| formula | symmetry | system | method | remark | result | observed |
|---|---|---|---|---|---|---|
| ZnAgZr4 | Cmmm | - | PET-OMAD-S (machine-learned potential) | - | Voigt–Reuss–Hill shear modulus 25.78 GPa; VRH Young's modulus 71.01 GPa; maximum zone-centre phonon frequency ω_max of the modelled cell 197.8 cm^-1; mixing energy relative to ZnZr2 and AgZr2 in the I4/mmm structure 9.635 meV atom⁻¹; VRH Poisson's ratio 0.377; longitudinal wave velocity of the polycrystalline aggregate 4.207 km s⁻¹ | - |
| InAlN2 | Pna21 | - | LAK | - | calculated bandgap 2.29 eV | Al0.5In0.5N (alloy, wurtzite, P63mc): optical gap 2.56 eV (film, sputtered on sapphire, degenerate n-type 10^20-10^21 cm-3, Burstein-Moss shifted) |
| AlGa3Sb4 | P-43m | - | DFT (r2SCAN) | - | Voigt–Reuss–Hill shear modulus 34.37 GPa; VRH Young's modulus 85.29 GPa; mixing energy relative to GaSb and AlSb in the F-43m structure 2.925 meV atom⁻¹; VRH Poisson's ratio 0.241; estimated Vickers hardness (empirical correlation) 5.189 GPa; longitudinal wave velocity of the polycrystalline aggregate 4.404 km s⁻¹ | - |
| VLaN2F2 | Imma | (1 1 0)-oriented surface, 5.3 Å thick film | DFT (PBEsol) | - | IP 5.45 eV | - |
| FeSi-type RuSi | P213 | neutral Si vacancy, 32-atom cell | DFT (LDA) | - | average outward displacement of the defect's nearest neighbors -0.043 Å; maximum host-atom displacement 0.105 Å | - |
| Sn8AuPd | C222 | (0 1 0)-oriented surface, 17.4 Å thick film | DFT (PBEsol) | - | electron work function 4.06 eV | - |
| In4AsN3 | P-43m | tin-on-nitrogen substitution, 1 out of 12 | PET-OMat-S (machine-learned potential) | - | substitutional energy 0.51 eV | - |
| Ga2AsBi | R3m | (11-20)-oriented surface, 8.5 Å thick film | DFT (PBEsol) | - | IP 4.45 eV | - |
| TlSbO2 | P4mm | germanium-on-antimony substitution, 1 in every 8, with -2.25% equibiaxial strain parallel to (001) in the ordered crystal's frame | rev-vdW-DF2 | doubtful | net magnetic moment of the simulation cell (spin only) 0.199 Bohr magnetons; largest atomic spin magnetic moment 0.039 Bohr magnetons | - |
| NbHfC2 | P4/mmm | - | DFT (r2SCAN) | - | unit cell dimension a 3.225 Å; c-axis lattice parameter 4.537 Å | - |
| GaInAsBi | R3m | (11-20) surface, 8.9 Å film | WC | - | electron affinity 4.00 eV | - |
| ordered ZnS0.5Te0.5 | R3m | (11-20)-oriented surface, 8.1 Å thick film | MACE-MPA-0 (machine-learned potential) | - | surface energy 0.18 J m⁻² | - |
| ScGaYAlN4 | Pm | neutral N vacancy (next to 2 Ga, 1 Sc and 1 Y), 32-atom cell | DFT (r2SCAN) | - | average outward displacement of the defect's nearest neighbors -0.006 Å; maximum host-atom displacement 0.120 Å | - |
| ordered HfS1.5Se0.5 | P3m1 | arsenic-on-sulfur substitution (site 3 of 3), 1 out of 12 | DFT (r2SCAN) | doubtful | net magnetic moment of the simulation cell (spin only) 0.222 Bohr magnetons; largest atomic spin magnetic moment 0.050 Bohr magnetons | - |
| Y3NbO7 | Cmcm | - | DFT (PBEsol) | - | reciprocal of the direction-averaged inverse hole effective mass 2.002 m0 | - |
| ordered AgI0.5Br0.5 | P4/nmm | (1 0 0)-oriented surface, 8.6 Å thick film | PBEsol+D3(BJ) | - | electron affinity 4.37 eV | - |
| CuCs3O | P63/mmc | - | DFT (r2SCAN) | - | formation energy from the elements -0.51 eV atom⁻¹ | - |
| altaite (PbTe) | - | - | DFT (PBE) | - | cell volume per atom 35.4 Å3/atom | volume 33.90 Å³/atom (diffraction) |
| Y3C2Br | P-3m1 | (11-20)-oriented surface, 7.2 Å thick film | DFT (PBE) | - | electron affinity 2.13 eV | - |
| theta-CuAl2 | - | - | DFT (PBE) | - | unit cell dimension a 6.056 Å; c-axis lattice parameter 4.886 Å | a = 6.07, c = 4.87 Å (θ) |
| GaIn2Sc3N6 | C2/m | - | DFT (r2SCAN) | - | formation energy from the elements -1.03 eV atom⁻¹ | - |
| Al3Hf2 | Fdd2 | - | r²SCAN+rVV10 | doubtful: it includes the strain energy of another functional's geometry | formation energy from the elements -0.48 eV atom⁻¹ | - |
| PtCoFe | Imm2 | (1 0 0)-oriented surface, 6.6 Å thick film | DFT (PBEsol) | - | electronic density of states near the Fermi level (within about 0.2 eV) 1.066 states/eV per atom; spin polarisation of the electronic states near the Fermi level -54.80 %; largest atomic spin magnetic moment 2.983 Bohr magnetons | - |
| ZrHf2S3Se3 | Cm | two-dimensional crystal, 2L | HSE06@PBE | - | calculated minimum direct band gap 1.641 eV | - |
| ordered Sc0.6In0.4N | I4/mmm | (1 1 0)-oriented surface, 4.6 Å thick film | DFT (PBE) | - | surface energy 0.90 J m⁻² | - |
| Al2Ga2NAsP2 | Pm | - | DFT (PBE) | - | average bond length from P to its 4 closest atoms 2.372 Å; average bond length from As to its 4 closest atoms 2.408 Å | - |
| LaSO | Cmce | (110) surface, 8.0 Å film | HSE06+D3(BJ) | - | calculated bandgap 2.92 eV | LaSO (Cmce): optical gap 2.56 eV (the onset of absorption within the sulphur pairs, at an unstated temperature, by diffuse reflectance, on a powder) |
| ordered Zr0.25Hf0.25Ti0.5O2 | Pm | - | DFT (LDA) | - | mixing energy relative to ZrTi3O8 and ZrHf3O8 in the Pm structure 6.116 meV atom⁻¹ | - |
| Co4NbTi | F-43m | neutral titanium on the niobium site, 24-site supercell | DFT (PBEsol) | doubtful | net magnetic moment of the simulation cell (spin only) 6.025 Bohr magnetons | - |
| WMoN2 | P-3m1 | - | DFT (PBEsol) | - | electronic density of states near the Fermi level (within about 0.2 eV) 0.434 states/eV per atom; ⟨vF⟩ 7.478 10⁵ m/s | - |
| Ga5InN6 | P31m | (10-10)-oriented surface, 9.7 Å thick film | PET-OMat-S (machine-learned potential) | - | surface energy 1.56 J m⁻² | - |
| 3R-MoSe2 | - | - | PBE+D3(BJ) | - | reciprocal of the direction-averaged inverse hole effective mass 0.885 m0 | MoSe2 (phase not stated): hole mass 0.75 m_e (monolayer, spin-resolved, heavier of two spin-split valence bands) |